Calculated properties

Zr4RuCu (Cmmm), -1% isotropic strain within the (100) plane
functional: hybrid DFT (HSE06)
calculated band gap: 0.00 eV

LiO8 (Cm), at 1.5 GPa
functional: BEEF-vdW
density of states within about 0.2 eV of the Fermi level: 0.366 states/eV per atom

ordered La3Zn0.5Cd1.5 (Amm2)
functional: DFT (r2SCAN)
formation energy: -0.28 eV/atom

Pb2O3 (P21/c), at 16 GPa
functional: r2SCAN50
calculated band gap: 4.27 eV

rock-salt CaO (Fm-3m)
functional: DFT (r2SCAN)
bulk modulus: 117 GPa
expt.: bulk modulus 110 GPa (NaCl type)

FePtNi2 (P4/mmm)
functional: DFT (r2SCAN)
magnetic moment: 1.32 μB/atom

InAl2NSb2 (Cm)
functional: SevenNet-0 (machine-learned potential)
formation energy: -0.23 eV/atom

GdTlS2 (R-3m)
functional: TASK
magnetic moment: 1.75 μB/atom

Cd3Be3S5Te (P3m1)
functional: BEEF-vdW
density of states within about 0.4 eV of the Fermi level: 0.083 states/eV per atom

CsKCd2SPo2 (Cm), +2.4% isotropic strain within the (001) plane
functional: hybrid DFT (HSE06)
calculated band gap: 1.65 eV

L12 Pt3Ag (Pm-3m), +2.4% isotropic strain within the (001) plane
functional: DFT (r2SCAN)
density of states within about 0.2 eV of the Fermi level: 0.867 states/eV per atom
mean Fermi velocity: 4.330 10⁵ m/s
mean in-plane stress, positive in tension: 3.410 GPa

VAu7 (Fm-3m)
functional: PET-OMat-S (machine-learned potential)
volume: 17.7 Å³/atom

LaAlTa2O8 (Imm2)
functional: DFT (r2SCAN)
hole mass (harmonic mean over directions): 1.277 m_e

chalcopyrite AgAlS2 (I-42d)
functional: TPSSh
volume: 21.4 Å³/atom
expt.: volume 20.80 Å³/atom (diffraction)

Ba2Au2SnAs (P-6m2)
functional: MACE-MPA-0 (machine-learned potential)
bulk modulus: 41 GPa

K2TeBr4I2 (I4/m), +3% isotropic strain within the (001) plane
functional: DFT (LDA)
calculated band gap: 1.77 eV

LaBiO2Cl2 (P4mm)
functional: PET-OMAD-S (machine-learned potential)
bulk modulus: 55 GPa

Mg2ScAu (P4mm)
functional: PET-OMat-S (machine-learned potential)
lowest optical phonon at the zone centre (negative if imaginary): 108.9 cm⁻¹

Sr3Lu2O5Te (P4/mmm)
functional: hybrid DFT (HSE06)
calculated band gap: 3.07 eV

Rb2ZnGeTe4 (I-42m)
functional: hybrid DFT (HSE06)
volume: 35.2 Å³/atom

NbZrTa2Si2 (I4mm)
functional: TM
formation energy: -0.68 eV/atom

AuInTeSe (P1)
functional: r2SCAN+D4
remark: doubtful
hole mass (harmonic mean over directions): 1.117 m_e

CuInSSe (I212121), -1.5% strain applied along the [001] axis
functional: CHGNet 0.3.0 (machine-learned potential)
volume: 23.4 Å³/atom

ZrNbGe2Sb2 (P4mm), -3% isotropic strain within the (001) plane
functional: mBEEF
calculated band gap: 0.00 eV

AlIn3P3Sb (Pm), +1.2% strain applied along the [100] axis
functional: DFT (r2SCAN)
remark: without LO-TO splitting
highest zone-center phonon: 415 cm-1

Cd2Zn2SeTe3 (R3m)
functional: Stillinger-Weber (force field)
bulk modulus: 50 GPa

Nb2CuC (R-3m), on the lattice of Nb2AuC
functional: DFT (r2SCAN)
calculated band gap: 0.00 eV

Na2Ga2S3Se (C2)
functional: DFT-PBEsol
calculated smallest direct gap: 2.361 eV

HgSc4As4Se (R3m), -3% uniaxial strain along [11-20]
functional: hybrid DFT (HSE06)
calculated band gap: 1.95 eV

RbNa2H3 (Immm), -0.75% strain applied along the [001] axis
functional: DFT (r2SCAN)
calculated smallest direct gap: 3.657 eV

ordered Zr0.5Ti0.5N (C2/m)
functional: PET-OMat-S (machine-learned potential)
volume: 10.9 Å³/atom

Ti2RuAl3 (P3m1)
functional: PET-OMAD-S (machine-learned potential)
formation energy: -0.19 eV/atom